Calculated properties

We ran r²SCAN+U on trigonal Nb6Mn3O11 [P-3m1, #164] (T = 300 K) and found that its κ_L is 12 W/(m K), its isotopically pure lattice thermal conductivity is 12 W/(m K), its κ_ph with boundary scattering for 100 nm grains is 6.2 W/(m K), its lattice heat diffusivity is 4.6 mm²/s, its volumetric specific heat at constant volume is 2.68 MJ/(m³ K) and its anharmonic linewidth/frequency (heat-capacity-weighted, %) is 1.1. We ran r2SCAN meta-GGA on half-Heusler PdYSb (T = 300 K) and found that its κ_L is 7.1 W/(m K), its isotopically pure lattice thermal conductivity is 7.3 W/(m K), its κ_ph with boundary scattering for 100 nm grains is 4.8 W/(m K), its lattice heat diffusivity is 4.2 mm²/s, its volumetric specific heat at constant volume is 1.69 MJ/(m³ K) and its anharmonic linewidth/frequency (heat-capacity-weighted, %) is 0.64. When it is measured, the thermal conductivity is 2.4 W/(m K) (300 K, lattice part). We ran r2SCAN meta-GGA on skutterudite cobalt triarsenide (T = 300 K) and found that its κ_L is 24 W/(m K), its isotopically pure lattice thermal conductivity is 24 W/(m K), its κ_ph with boundary scattering for 100 nm grains is 10 W/(m K), its lattice heat diffusivity is 11 mm²/s, its volumetric specific heat at constant volume is 2.19 MJ/(m³ K) and its anharmonic linewidth/frequency (heat-capacity-weighted, %) is 0.23. As measured, it has a thermal conductivity of 14 W/(m K) (skutterudite, lattice part, approximate). We ran r2SCAN meta-GGA on GdGaGe2O7 [P21/c] (at 300 K) and found that its a-axis lattice thermal conductivity is 3.9 W/(m K), its phonon thermal conductivity along b is 5.3 W/(m K) and its lattice thermal conductivity along the c axis is 3.9 W/(m K). We ran r2SCAN meta-GGA on Al2Si2O7 [C2/c] (at 300 K) and found that its κ_L is 22 W/(m K), its isotopically pure lattice thermal conductivity is 22 W/(m K), its κ_ph with boundary scattering for 100 nm grains is 10 W/(m K), its lattice heat diffusivity is 9.0 mm²/s, its volumetric specific heat at constant volume is 2.39 MJ/(m³ K) and its anharmonic linewidth/frequency (heat-capacity-weighted, %) is 0.75. When aeschynite-type calcium metatantalate (T = 300 K) is calculated with r2SCAN meta-GGA, the a-axis lattice thermal conductivity is 4.3 W/(m K), the phonon thermal conductivity along b is 9.9 W/(m K) and the lattice thermal conductivity along the c axis is 3.7 W/(m K). When tetragonal ScAgTe2 [P-42_1m, #113] (T = 300 K) is calculated with r²SCAN+rVV10, the a-axis lattice thermal conductivity is 1.2 W/(m K), the phonon thermal conductivity along b is 1.2 W/(m K) and the lattice thermal conductivity along the c axis is 1.2 W/(m K). We ran r2SCAN meta-GGA on wolframite-type scandium tantalate [P2/c, #13] (T = 600 K) and found that its κ_L is 4.7 W/(m K), its isotopically pure lattice thermal conductivity is 4.7 W/(m K), its κ_ph with boundary scattering for 100 nm grains is 3.7 W/(m K), its lattice heat diffusivity is 1.4 mm²/s, its volumetric specific heat at constant volume is 3.27 MJ/(m³ K) and its anharmonic linewidth/frequency (heat-capacity-weighted, %) is 3.7. We ran r²SCAN+rVV10 on γ-PdCl2 [P21/c] (at 300 K) and found that its κ_L is 4.9 W/(m K), its isotopically pure lattice thermal conductivity is 5.1 W/(m K), its κ_ph with boundary scattering for 100 nm grains is 3.8 W/(m K), its lattice heat diffusivity is 2.8 mm²/s, its volumetric specific heat at constant volume is 1.75 MJ/(m³ K) and its anharmonic linewidth/frequency (heat-capacity-weighted, %) is 1.3. We ran r2SCAN meta-GGA on orthorhombic TiY4Si2O9F6 [Cmcm, #63] (T = 600 K) and found that its a-axis lattice thermal conductivity is 2.5 W/(m K), its phonon thermal conductivity along b is 2.3 W/(m K) and its lattice thermal conductivity along the c axis is 2.9 W/(m K). We ran r²SCAN+U on rhombohedral FeZnLa2O6 [R-3, #148] (T = 300 K) and found that its a-axis lattice thermal conductivity is 1.8 W/(m K), its phonon thermal conductivity along b is 1.8 W/(m K) and its lattice thermal conductivity along the c axis is 1.9 W/(m K). We ran r2SCAN meta-GGA on monoclinic Li3YB2O6 [P2_1/c, #14] (T = 300 K) and found that its a-axis lattice thermal conductivity is 3.8 W/(m K), its phonon thermal conductivity along b is 3.0 W/(m K) and its lattice thermal conductivity along the c axis is 3.1 W/(m K).